First-principles data

At the WC level, AlNbO4 (P2/c) shows a bulk modulus B of 208 GPa.
At the bond-order (force field) level, Cd2SeTe (P3m1) shows a bulk modulus B of 41 GPa.
At the PET-OMAD-S (machine-learned potential) level, Pb4SnSe5 (I4/mmm) shows a bulk modulus B of 48 GPa.
According to PET-OMAD-S (machine-learned potential), BaCaSb4 (Pm) has a bulk modulus B of 36 GPa.
At the PET-MAD-S 1.6+D3(BJ) (machine-learned potential) level, W3MoS6Se2 (Imm2) shows a bulk modulus B of 53 GPa.
According to PET-OMat-S (machine-learned potential), MoCo2Ni (Pmm2) has a bulk modulus B of 196 GPa.
At the PET-OMAD-S (machine-learned potential) level, In3As2Sb (I-4m2) shows a bulk modulus B of 48 GPa.
According to GGA-PBEsol, SnGeS2 (P4/mmm) has a bulk modulus B of 65 GPa.
According to GGA-PBE, Cs2NaInF6 (Fm-3m) has a bulk modulus B of 32 GPa.
According to GGA-PBEsol, Ac2ZnPb (Fm-3m) has a bulk modulus B of 47 GPa.
At the MACE-MPA-0 (machine-learned potential) level, MgBi2SnO6 (R3) shows a bulk modulus B of 86 GPa.
According to rVV10, WZrS2Te2 (P-6m2) has a bulk modulus B of 43 GPa.
According to GGA-PBE, hcp Sc (P63/mmc) has a bulk modulus B of 54 GPa. Measurements on Sc (P63/mmc) find a bulk modulus of 56.7 GPa (298 K).
According to Stillinger-Weber (force field), HgZn5SeTe5 (P3m1) has a bulk modulus B of 53 GPa.
At the r²SCAN level, AgReO4 (I41/a) shows a bulk modulus B of 48 GPa. Experimentally, it has a bulk modulus of 31 GPa.
At the MACE-MPA-0 (machine-learned potential) level, Mg2BeZnTe4 (R3m) shows a bulk modulus B of 46 GPa.
At the GGA-PBEsol level, InB3P4 (P-43m) shows a bulk modulus B of 125 GPa.
At the PET-OMat-S (machine-learned potential) level, SnZnTe2 (R-3m) shows a bulk modulus B of 44 GPa.
At the EAM (force field) level, PtPd2Ni (Pmm2) shows a bulk modulus B of 221 GPa.
At the SevenNet-l3i5 (machine-learned potential) level, BP (Fm-3m) shows a bulk modulus B of 89 GPa. Measurements on BP (zinc blende, F-43m) find a bulk modulus of 173 GPa (elastic measurements).
At the PET-OMAD-S (machine-learned potential) level, Nb5Pt3Si8 (Pm) shows a bulk modulus B of 176 GPa.
According to DFT-LDA, PbNbO3 (Pm-3m) has a bulk modulus B of 211 GPa.
According to PBE+D3(BJ), Zn2NI (P3m1) has a bulk modulus B of 47 GPa.
At the GFN1-xTB (tight binding) level, NbWS3Se (P3m1) shows a bulk modulus B of 54 GPa.